First-principles data

Ba3Ca4H12BrCl in P-6, (10-10) surface by r2SCAN meta-GGA => surface energy 0.43 J/m²
MgB12C2 in Imma by HSE06 hybrid DFT => calculated band gap 2.93 eV
TiAl2MgO6 in R3 by r2SCAN+U => volume 9.3 Å³ per atom
Ca4H5(NH)(NH2) in Pmc21 by r2SCAN meta-GGA => density 1.89 g/cm³, energy above competing phases 87 meV/atom, cohesive energy 3.26 eV/atom
Be2Mo3 in P4/mbm, slab: large by RPBE (remark: +2.37 eV and +2.35 eV on other faces) => adsorption energy of C less that of O by RPBE 2.73 eV
fergusonite LaNbO4 in C2/c by r2SCAN meta-GGA => electronic permittivity 4.42, lowest optical vibration at Γ 94 cm⁻¹, highest vibration at Γ, with the longitudinal shift 826 cm⁻¹
PdW2Ta in P42/mmc, (101) surface plane by r2SCAN meta-GGA => surface energy 2.78 J/m²
YLiK2H6 in Fm-3m by r2SCAN meta-GGA => density 1.92 g/cm³, cohesive energy 2.51 eV/atom
RbUN2F in P4/mmm by r2SCAN meta-GGA => bulk modulus 117 GPa
cubic antiperovskite SnCa3O by HSE06 hybrid DFT => calculated least direct gap 0.37 eV, calculated band gap with spin-orbit coupling 0.23 eV
AlMg2AgTe4 in I-42m by HSE06 hybrid DFT => complexity factor of the holes in HSE06 0.8, hole mass in HSE06, in the lightest direction 0.67 mₑ, hole mass in HSE06, in the heaviest direction 0.95 mₑ, least vertical distance from the holes' band to the next, near its edge, in HSE06 0.05 eV, assured complexity factor of the holes in HSE06 0.8, assured density-of-states mass of the holes in HSE06 0.74 mₑ
Tl7La in Fm-3m by r2SCAN meta-GGA => volume 29.4 Å³ per atom
NaBa2La5Zn16Al8 in P4/mmm by r2SCAN+rVV10 => density 5.37 g/cm³, energy above competing phases 18 meV/atom, cohesive energy 3.01 eV/atom, states at Fermi level 0.48 per eV per atom
V5La4Pb6Ba2S22 in P-1 by HSE06 hybrid DFT => calculated least direct gap 0.74 eV
InTe in P-6m2 by an optimally tuned hybrid (PBE-based) => tuned share of exact exchange at short range 30.4 %, spread of the Wannier function that it's tuned on 3.67 Å²
CaB3N in P4/mbm by r2SCAN meta-GGA => energy of formation -0.65 eV per atom
ordered In0.5Ga0.5N in P-4m2 by HSE06 hybrid DFT => calculated least direct gap 1.08 eV, calculated band gap with spin-orbit coupling 1.07 eV [lab value: In0.5Ga0.5N (alloy, wurtzite, P63mc): band gap = 1.75 eV (film, 295 K, optical absorption)]
LiAgZn4Al2O8 in Pc by r2SCAN meta-GGA => density 5.00 g/cm³, energy above competing phases 48 meV/atom, cohesive energy 4.57 eV/atom
ZrScN2 in I41/amd by revTPSS => net moment 0.00 μB per atom
CdS in P4/nmm by r2SCAN+rVV10 => volume 21.6 Å³ per atom [lab value: CdS (F-43m): volume = 24.81 Å³/atom (diffraction)]
Sc2SeS2 in Immm by HSE06 hybrid DFT => volume 22.8 Å³ per atom
GaSb5 in Cm, ISPIN = 1 by r2SCAN+rVV10 => volume 29.8 Å³ per atom
ordered Hg0.25Cd0.75O in Pmn21 by HSE06 hybrid DFT => calculated least direct gap 0.60 eV, calculated band gap with spin-orbit coupling 0.55 eV
Al2HgLi2S5 in C2, P_S by the study of a defect (r2SCAN, along one configuration coordinate) => room-temperature width of the acceptor's emission band 0.44 eV, defect's Huang-Rhys factor 12.9
ThZn8Cu16Ge7S32 in Cm by B3LYP => density 4.27 g/cm³
Ga5Os2Si in C2/m by revTPSS => density 9.15 g/cm³, states at Fermi level 0.32 per eV per atom
MoB4 in P63/mmc, (10-12) surface plane by r2SCAN+rVV10 => surface energy 3.57 J/m²
CrOF in Pmmn, (001) surface plane by r2SCAN+U+rVV10 => ionization potential 7.41 eV
Ga4BaO7 in P312 by r2SCAN meta-GGA => volume 12.8 Å³ per atom
Zn2NH2F3 in Pmn21 by HSE06 hybrid DFT => calculated least direct gap 5.38 eV
Hf8ON2 in C2/m by r2SCAN meta-GGA => net moment 0.00 μB per atom
Li14MnN5 in Cmcm by r2SCAN meta-GGA => mean surface energy of the equilibrium shape 0.62 J/m², share of the equilibrium shape on its main form of face 49 %, flatness of the equilibrium shape 1.05, elongation of the equilibrium shape 1.79, sphericity of the equilibrium shape 0.86, formation energy of a 5 nm particle -0.386 eV per atom